Simulation summary

CsSnI3 (Pm-3m), on the lattice of CsSnBr3 by r2SCAN -> bulk modulus 40 GPa
MoP<sub>3</sub>TaW (No. 156) by PET-OMAD-S (machine-learned potential) -> VRH shear modulus G 116.3 GPa, modulus of elasticity (Hill average) 296.4 GPa, single-crystal elastic constant C11 296.9 GPa, single-crystal elastic constant C12 130.4 GPa, single-crystal elastic constant C13 185.9 GPa, single-crystal elastic constant C33 433.5 GPa
Ge<sub>2</sub>HfO<sub>8</sub>Zr (No. 82), (001) in-plane biaxial strain of +1.5% by mBJ (remark: doubtful) -> directional harmonic mean hole mass ⟨1/m<sub>h</sub>*⟩⁻¹ 1.455 mₑ
HfO<sub>2</sub> (No. 137) by PBE+D3(BJ) -> cell volume per atom 11 A^3/atom [experiment: HfO2 (P21/c): volume 11.53 Å³/atom (diffraction)]
CHf<sub>2</sub>N<sub>2</sub>Zr (No. 12), chemically ordered, C2/m by RPBE (remark: doubtful: it includes the strain energy of another functional's geometry) -> enthalpy of formation -1.5 eV atom⁻¹
2H-S<sub>2</sub>W (No. 194), +3% biaxial strain parallel to (0001), zero out-of-plane strain by rVV10 -> m<sub>e</sub>* 0.44 mₑ
CdMgO<sub>6</sub>W<sub>2</sub> (No. 146) by PET-OMAD-S (machine-learned potential) -> lowest ω<sub>opt</sub>(Γ) (< 0 if imaginary) -174.9 cm-1
GeSe, 2D sheet, biaxially strained in plane by +0.5% by r2SCAN (remark: doubtful) -> electron affinity χ 3.3 eV
PbGe3Si2N8 (Pm), -3.6% uniaxial strain along [010], other dimensions held by PBE (remark: doubtful) -> directional harmonic mean hole mass ⟨1/m<sub>h</sub>*⟩⁻¹ 1.553 mₑ, ΔE vs. the undeformed cell 20.03 meV atom⁻¹
low cristobalite (O<sub>2</sub>Si), +2.25% shear, axes [110] and [001] by non-SCC DFTB (tight binding) -> ΔE vs. the undeformed cell 1.515 meV atom⁻¹, shearing stress 1.604 GPa
Al4PAsSb2 (P3m1) by PBEsol -> ρ<sub>calc</sub> 3.749 g cm⁻³, mean distance to the closest neighbouring atom 2.503 Å, cell parameter a 4.139 Å, cell parameter along the c axis 13.66 Å, avg. NN distance at the Al site (4 neighbors) 2.547 Å
AlGaLi<sub>2</sub>O<sub>4</sub> (No. 12) by PBEsol -> static dielectric constant κ 13
gamma-Li<sub>3</sub>O<sub>4</sub>V by PBEsol -> cell volume per atom 11 A^3/atom [experiment: Li3O4V (Pmn21): volume 10.65 Å³/atom (diffraction)]
marcasite-type OsP<sub>2</sub>, -2% uniaxial deformation along [100] by HSE06 -> computed smallest direct gap 1.886 eV
Cu6ZnBi (Pmm2) by PET-OMat-S (machine-learned potential) (remark: doubtful: it relaxed to a cell whose proportions differ from the given one's by over 8%) -> enthalpy of formation 0.1 eV atom⁻¹
GeSi<sub>7</sub> (No. 12), +1.5% biaxial strain parallel to (010), zero out-of-plane strain by MACE-MPA-0 (machine-learned potential) -> ΔE vs. the undeformed cell 5.826 meV atom⁻¹, avg. in-plane stress (+ = tension) 2.880 GPa
GeBi2SeTe3 (Imm2) by PBEsol -> enthalpy of formation -0.1 eV atom⁻¹
AsIn<sub>3</sub>Sb<sub>2</sub> (No. 119) by PBE -> enthalpy of formation -0.2 eV atom⁻¹
AlB2-type TaB2 (P6/mmm) by PW91 -> density of states within about 0.2 eV of the Fermi energy 0.339 states/eV per atom, avg. Fermi velocity v<sub>F</sub> 8.727 10⁵ m/s
NbO<sub>6</sub>Sr<sub>2</sub>Ti (No. 123), (001) in-plane biaxial strain of +0.5% by PBEsol -> cell parameter a 5.619 Å, cell parameter along the c axis 3.960 Å, ρ<sub>calc</sub> 5.472 g cm⁻³, mean distance to the closest neighbouring atom 2.144 Å, shortest Nb–neighbor distance in the first coordination shell 1.980 Å, largest Nb–ligand distance in the first coordination shell 1.995 Å
Mo4S4SeTe3 (Cm), -1.6% biaxial strain in the (100) plane by GLLB-SC (remark: doubtful) -> directional harmonic mean hole mass ⟨1/m<sub>h</sub>*⟩⁻¹ 1.083 mₑ
NaI (Fm-3m), -1% biaxial strain in the (111) plane by PBE -> directional harmonic mean hole mass ⟨1/m<sub>h</sub>*⟩⁻¹ 0.821 mₑ, ΔE vs. the undeformed cell 0.603 meV atom⁻¹, avg. in-plane stress (+ = tension) -0.278 GPa
F<sub>6</sub>K<sub>3</sub>Sc (No. 225), at the lattice parameters of K<sub>3</sub>GaF<sub>6</sub> by PBEsol (remark: doubtful) -> directional harmonic mean hole mass ⟨1/m<sub>h</sub>*⟩⁻¹ 4.808 mₑ
HfSi2N4 (Cc) by GLLB-SC -> computed band-gap energy 3.8 eV